Calculations on tetragonal Ag₄GaMg₅ (P4/mmm, no. 123) with r2SCAN yield an atomic volume of 18.1 Å^3/atom.
With r2SCAN, we obtain for monoclinic F₅Tl₂ (C2/c, no. 15) an atomic volume of 13.9 Å^3/atom.
Calculations on tetragonal CoMn₃Pd₁₂ (P4/mmm, no. 123) with r2SCAN yield an atomic volume of 14.7 Å^3/atom.
With r2SCAN, we obtain for tetragonal Ga₁₂RhSc₃ (P4/mmm, no. 123) an atomic volume of 16.4 Å^3/atom.
Calculations on hexagonal CaMg₆Y₂ (P6/mmm, no. 191) with r2SCAN yield an atomic volume of 27.2 Å^3/atom.
Calculations on SrCuBr3 (Pna21) with r²SCAN+rVV10 yield an atomic volume of 27.6 Å^3/atom.
Experimentally, Rb3(B12H12)I (R-3m) has a volume of 12.90 Å³/atom (diffraction). With r2SCAN, we obtain for Rb3(B12H12)I (R-3m) an atomic volume of 12.8 Å^3/atom.
Calculations on orthorhombic Co₃Nb₂Rh₃ (Pmmm, no. 47) with r2SCAN yield an atomic volume of 13.5 Å^3/atom.
Calculations on monoclinic Ag₄Ge₂Sr₃ (C2/m, no. 12) with r2SCAN yield an atomic volume of 26.3 Å^3/atom.
Calculations on NaRh2GeAs (I4mm) with r2SCAN yield an atomic volume of 17.6 Å^3/atom.
Calculations on LaYIr4 (F-43m) with r2SCAN yield an atomic volume of 18.5 Å^3/atom.
Calculations on TiV6Mo5 (Cmmm) with r2SCAN yield an atomic volume of 14.4 Å^3/atom.